Computed values

We ran PBEsol on silver incorporated on the indium sublattice in tetragonal Pt₅InP in P4/mmm (1 in 4) and found that its density of states within about 0.4 eV of the Fermi energy is 0.310 states/eV per atom.
We ran SevenNet-0 (machine-learned potential) on Fe2O3 in R-3c and found that its volume per atom is 10.7 Å³ per atom. In the lab, Fe2O3 (C2/c) shows a volume of 10.07 Å³/atom (293 K, diffraction).
We ran PBE on rhombohedral CdSnTe₃ in R3m and found that its cell parameter a is 4.389 Å, its cell parameter along the c axis is 27.76 Å, its theoretical density is 6.603 g/cm³, its average nearest-neighbor distance is 3.004 Å and its separation of the closest pair of atoms is 2.916 Å.
When P substituting for Se in Sn4S5Se2Te in Cm (1 in 4) is calculated with SevenNet-l3i5 (machine-learned potential), the substitutional energy is 1.20 eV.
When a neutral H interstitial in A-type Y2O3 in P-3m1 (30-atom cell, O-rich) is calculated with PBE (remark: doubtful: it includes the strain energy of another functional's geometry), the ΔEf is 2.89 eV.
When the orthorhombic Ca₂AgGe(010) surface in Amm2 (5.8 Å film) is calculated with PBEsol, the average nearest-neighbor distance is 2.853 Å, the slab thickness between the outermost nuclei is 3.720 Å and the separation of the closest pair of atoms is 2.643 Å.
We ran r2SCAN+rVV10 on tetragonal SrPbMgMoO₆ in I-4 and found that its conduction-band effective mass is 1.19 m0.
We ran GW (G₀W₀@PBE) on InGa5P3SbAs2 in Pm and found that its theoretical Eg is 0.96 eV.
When a sheet of GeSSe in P3m1 (4 layers) is calculated with PBE+D3(BJ) (remark: doubtful), the work function Φ is 5.51 eV.
When the orthorhombic AuCu(100) surface in Pmmn (4.2 Å film) is calculated with LDA, the work function Φ is 5.20 eV.
When the orthorhombic BaSrF₄(100) surface in Pmn2₁ (8.0 Å film) is calculated with PBE, the E_vac − E_CBM is 1.11 eV.
We ran PBEsol on tetragonal Hf₃WO₈ in P-4m2 and found that its formation energy per atom is -2.98 eV per atom.
When monoclinic HfZrS₄ in P2/m is calculated with PBE+D3(BJ), the theoretical largest spacing between adjacent energy levels near the Fermi level is 0.713 eV and the theoretical gap between the highest occupied and lowest unoccupied levels is 0.713 eV.
When Cu substituting for Pt in half-Heusler TiPtGe in F-43m (1 in 8) is calculated with PBE, the substitutional energy is 2.52 eV.
We ran r2SCAN+D3(BJ) on tetragonal Ag₆InSn in P4/mmm and found that its theoretical Eg is 0.00 eV.
We ran r²SCAN on orthorhombic NbPSe in Immm and found that its density of states within about 0.2 eV of the Fermi energy is 0.381 states/eV per atom.